First-principles data

crystal, symmetry, system, theory, result, measured
LaCoGe3, I4mm, +1% (001) biaxial strain, r2SCAN meta-GGA, lattice parameter along the a axis 4.382 angstrom; unit-cell parameter c 9.776 angstrom; calculated density 7.356 g/cc; ⟨dNN⟩ 2.497 angstrom; shortest Co–neighbor distance in the first coordination shell 2.292 angstrom; longest Co–neighbour distance in the first coordination sphere 2.366 angstrom, "unstrained LaCoGe3 (tetragonal BaNiSn3 type, I4mm): a = 4.351, c = 9.872 Å (300 K, powder X-ray diffraction)"
In2GaP2As, I4mm, -, r2SCAN meta-GGA, lattice parameter along the a axis 3.865 angstrom; unit-cell parameter c 16.34 angstrom; calculated density 5.937 g/cc; ⟨dNN⟩ 2.641 angstrom, -
K2TiN2, P-3m1, -, r2SCAN meta-GGA, lattice parameter along the a axis 3.175 angstrom; unit-cell parameter c 10.59 angstrom; calculated density 2.768 g/cc; ⟨dNN⟩ 2.309 angstrom; shortest K–neighbor distance in the first coordination shell 2.597 angstrom; longest K–neighbour distance in the first coordination sphere 2.597 angstrom, -
Ca4N2Se, Cmcm, P = 10 GPa, HSE06 hybrid DFT, lattice parameter along the a axis 3.592 angstrom; b lattice parameter 11.77 angstrom; unit-cell parameter c 11.69 angstrom; calculated density 3.594 g/cc; ⟨dNN⟩ 2.399 angstrom; shortest N–neighbor distance in the first coordination shell 2.291 angstrom, -